Calculated properties

Formula; Space group; System; Functional; Remark; Polycrystalline P-wave velocity [km s⁻¹]; Transverse sound velocity v_t of the polycrystalline aggregate [km s⁻¹]; Θ_D (elastic) [K]; measured
B2 NiTi; No. 221; -; PET-OMat-S (machine-learned potential); -; 5.505; 2.236; 316.0; NiTi (P21/m): Debye temperature 356.5 K (polycrystal, calorimetric, relaxation calorimetry)
TaCo; No. 221; -; PET-OMat-S (machine-learned potential); not the ground state; 4.367; 1.899; 261.6; -
PtLiSi; No. 216; -; SevenNet-l3i5 (machine-learned potential); -; 3.911; 1.194; 161.8; -
RuGe2; Fm-3m; -; PET-OMat-S (machine-learned potential); -; 4.399; 1.646; 214.3; -
CaB6; Pm-3m; on the lattice of LaB6; PET-OMAD-S (machine-learned potential); -; 9.335; 5.194; 790.8; unstrained CaB6 (Pm-3m): Debye temperature 1085 K
MnCo2Ga; No. 225; on the lattice of MnCo2Sb; r2SCAN; doubtful; 3.976; 2.607; 358.7; unstrained MnCo2Ga (L21 full Heusler, Fm-3m): Debye temperature 360 K (single crystal, calorimetric, specific heat)
Cs4SnPb3Br12; No. 229; -; MACE-MPA-0 (machine-learned potential); -; 2.697; 1.377; 131.1; -
NaCl-type copper(I) bromide; -; -; PBEsol; -; 3.651; 1.535; 195.7; CuBr (F-43m): longitudinal speed of sound 3.33 km/s (single crystal, low temperature, resonant Brillouin scattering), Debye temperature 207 K (300 K)